Computed values

LDA run on NbHfS4, atomically thin sheet, -2% equibiaxial in-plane strain finished: electronic DOS in a window of about ±0.2 eV centered on the Fermi energy = 0.330 states/eV per atom, energy relative to the unstrained structure = 10.12 meV/atom, average in-plane stress (tensile positive) = -2.436 N/m
GGA-PBEsol run on Nb2SnPbO6 (P4/mmm, no. 123), (100) biaxial strain, ε = +1.6% finished: electronic DOS in a window of about ±0.2 eV centered on the Fermi energy = 0.423 states/eV per atom, average in-plane normal stress (+ tensile, − compressive) = 5.801 GPa
PBE+D3 run on orthorhombic SiS2, -0.75% [010] uniaxial strain finished: m_e* = 0.94 m_0
WC run on GaY2N3 (I4/mmm, no. 139) finished: m_e* = 0.24 m_0
GGA-PBEsol run on ZrHfO4 (Pmmn, no. 59), at 3 gigapascals finished: lattice constant a = 3.555 angstrom, cell length b = 3.555 angstrom, cell parameter along the c axis = 10.23 angstrom, density = 8.567 g/cc, mean nearest-neighbour (NN) spacing = 2.066 angstrom, smallest first-neighbour distance of hafnium = 2.061 angstrom
GGA-PBEsol run on gamma-Zn3P2O8, strained +1.5% in shear between [001] and [010] finished: mean nearest-neighbour (NN) spacing = 1.648 angstrom, smallest first-neighbour distance of phosphorus = 1.544 angstrom, maximum first-shell bond length around phosphorus = 1.573 angstrom
PET-OMat-S (machine-learned potential) run on Al2RhRu (P4/mmm, no. 123) finished: compression modulus = 195 GPa
r²SCAN run on Ag (R-3m, no. 166), under uniaxial strain of +3% in the [1-100] direction, other dimensions fixed finished: mean nearest-neighbour (NN) spacing = 2.887 angstrom, smallest first-neighbour distance of silver = 2.887 angstrom, maximum first-shell bond length around silver = 2.952 angstrom
GGA-PBEsol run on wurtzite SiGe, (0001) biaxial strain, ε = +3% (remark: without LO-TO splitting) finished: highest-frequency Γ mode without LO–TO splitting = 373 1/cm [expt.: Si0.5Ge0.5 (diamond-type random alloy, Fd-3m): highest zone-centre phonon = 490 cm⁻¹ (film, 300 K, Raman scattering)]
HSE run on TiZrHf2O8 (I-4, no. 82), (100) biaxial strain, ε = -1.2% finished: calculated min. direct gap = 5.290 eV
rSCAN run on SrLa2FeO6 (R-3) finished: magnetic moment per atom = 0.40 μ_B/atom
GFN1-xTB (tight binding) run on Si5GeN8 (Pm, no. 6), (001) biaxial strain, ε = +3% finished: cell volume per atom = 12.0 A^3/atom